SCAN gives CrHf5N6 [P4/mmm] a N(E) within ~0.4 eV of EF of 0.307 states/eV per atom, a spin polarization P close to the Fermi level of 7.78 % and a largest on-site spin moment of 2.895 Bohr magnetons.
revPBE predicts that CrNbS4 [Cmmm] (spins alternating (010) planes) has a N(E) within ~0.4 eV of EF of 0.445 states/eV per atom, a largest on-site spin moment of 2.684 Bohr magnetons and a ΔE vs. ferromagnetic start of -16.32 meV per Cr atom.
HSE06@PBE gives ZnCd2S2Se [P3m1] (under biaxial strain of +2.25% in the (0001) plane) a calculated direct gap Eg,dir of 1.653 eV.
DFT (PBE) predicts that Ga2BeO4 [P21/m] (under biaxial strain of +3.6% in the (001) plane) has a strain energy per atom of 18.85 meV/atom and a mean in-plane stress (negative in compression) of 7.051 GPa.
DFT (PBE) gives Ni3CoSi4 [R3] (under biaxial strain of +1.5% in the (0001) plane) a N(E) within ~0.2 eV of EF of 0.325 states/eV per atom, a strain energy per atom of 4.580 meV/atom and a mean in-plane stress (negative in compression) of 4.339 GPa.
DFT (PBE) predicts that AlGaTi2 [P4/mmm] (under biaxial strain of +1.5% in the (001) plane) has a N(E) within ~0.2 eV of EF of 0.842 states/eV per atom, a strain energy per atom of 3.498 meV/atom and a mean in-plane stress (negative in compression) of 2.484 GPa.
DFT (PBE) gives Co6YCeB4 [P6/mmm] (remark: doubtful: it includes the strain energy of another functional's geometry) an enthalpy of formation of -0.48 eV/atom.
PBE+D3 predicts that SnO2 [Fd-3m] has an atomic volume of 15.7 Å^3/atom. In the lab, SnO2 (P42/mnm) shows a volume of 11.92 Å³/atom (diffraction).
SevenNet-l3i5 (machine-learned potential) predicts that CdPbCs2Cl6 [P4/mmm] has an atomic volume of 34.2 Å^3/atom.
Tersoff (force field) gives wurtzite GaN [P63mc] (under biaxial strain of -0.75% in the (0001) plane) a strain energy per atom of 1.708 meV/atom and a mean in-plane stress (negative in compression) of -3.233 GPa.
HSE06@PBE gives a freestanding sheet of NbTaIn2P4Cl4 a calculated direct gap Eg,dir of 0.740 eV.
HSEsol predicts that CsKNiF6 [F-43m] has a calculated band gap Eg of 4.15 eV.
r2SCAN meta-GGA gives V4NbSi3 [I4/mcm] (under biaxial strain of +2.4% in the (001) plane) (remark: doubtful) a strain energy per atom of 21.04 meV/atom.
SCAN gives diamond-cubic Ge [Fd-3m] an atomic volume of 22.8 Å^3/atom. When it is measured, the volume is 22.63 Å³/atom (diffraction).
DFT (PBE) predicts that pyrochlore Ti2La2O7 [Fd-3m] (under biaxial strain of +1% in the (001) plane) has a calculated direct gap Eg,dir of 2.757 eV. As measured, unstrained Ti2La2O7 (monoclinic perovskite, P21) has a band gap of 3.8 eV.
rVV10 predicts that Mo2ZrVSe8 [P-3m1] (on the lattice of Hf2ZrVSe8) has a N(E) within ~0.4 eV of EF of 0.776 states/eV per atom, a spin polarization P close to the Fermi level of 26.46 % and a largest on-site spin moment of 1.333 Bohr magnetons.
vdW-DF predicts that CuAgLa [P-6m2] has a N(E) within ~0.2 eV of EF of 0.754 states/eV per atom and an average band velocity magnitude at EF of 4.642 10⁵ m/s.
PET-OMAD-S (machine-learned potential) predicts that ZrNbCN [P4/mmm] has an arithmetic mean of the Voigt and Reuss shear moduli of 147.7 GPa, a Young's modulus (Voigt–Reuss–Hill average) of 372.1 GPa, a C11 of 472.5 GPa, a C12 of 218.4 GPa, a C13 of 108.4 GPa and a C33 of 513.9 GPa.
DFT (PBEsol) predicts that AuCoGeSi [Pmn21] (under biaxial strain of -1.2% in the (010) plane) has a N(E) within ~0.2 eV of EF of 0.366 states/eV per atom, a strain energy per atom of 2.584 meV/atom and a mean in-plane stress (negative in compression) of -2.280 GPa.
DFT (PBEsol) predicts that In3O4Br [P4/mmm] has an atomic volume of 15.7 Å^3/atom.
r2SCAN meta-GGA predicts that a freestanding sheet of BiSbSe2Te has an EA of 4.73 eV.
HSE06@PBE predicts that a freestanding sheet of HgPSe2S has an EA of 3.98 eV.
AM05 gives IrPt2NiSi2 [R-3m] a N(E) within ~0.2 eV of EF of 0.608 states/eV per atom.
DFT (PBE) predicts that Ge3Si3N8 [Pm] has an a of 7.875 Å, a unit cell dimension b of 3.014 Å, a lattice parameter c of 7.881 Å, a calculated density of 4.228 g cm⁻³, a mean nearest-neighbor separation of 1.772 Å and a β angle of the conventional unit cell of 119.6 °.